As measured, Li3SrMnN3 (R-3) has a band gap of 1.11 eV (powder, diffuse reflectance). HSE gives rhombohedral Li₃SrMnN₃ in R3̄ a calculated band gap of 2.7 eV. r2SCAN shifted to the HSE06 gap+SOC gives orthorhombic Bi₂OS₂ in Cmc2₁ a refractive index at long wavelengths of 3.32, an electronic permittivity of 11.0, a refractive index at 589 nm of 4.34, a birefringence at long wavelengths of 0.380, a birefringence at 589 nm of 0.849 and an onset of direct absorption at 1 per μm of 1.68 eV.